- trigonal HfCrC in P3m1, constrained to the HfMoC lattice: DFT (r2SCAN) magnetic moment 0.63 μB per atom
- rhombohedral Ca2Hg3Ge in R-3m: PET-OMat-S (machine-learned potential) elastic constant C44 14.31 GPa
- RbSn3VO9 in P-6c2: DFT (r2SCAN) magnetic moment 0.00 μB per atom
- In2SeS, sheet: LDA (VWN) computed band gap 1.78 eV
- trigonal ordered GaP0.5Sb0.5 in P3m1: PET-OMAD-S (machine-learned potential) elastic constant C44 25.72 GPa, Poisson's ratio (Hill average) 0.280, Vickers hardness (empirical estimate) 4.749 GPa, longitudinal speed of sound in a polycrystal 4.514 km/s, transverse speed of sound in a polycrystal 2.497 km/s, elastic Debye temperature 287.0 K
- monoclinic Cs2LaLuS4 in C2/m: HSE06@PBE computed smallest direct gap 3.265 eV
- hexagonal Ba2Ag2CSe in P-6m2, under an applied pressure of 0.5 GPa: DFT (PBE) volume 25.3 Å³ per atom
- zabuyelite (Li2CO3) in C2/c: DFT (PBEsol) computed smallest direct gap 5.177 eV; vs expt.: optical gap 7.5 eV (roughly, between 7.1 and 7.6 eV by the onset's assumed shape, at 295 K, by reflection electron energy loss spectroscopy)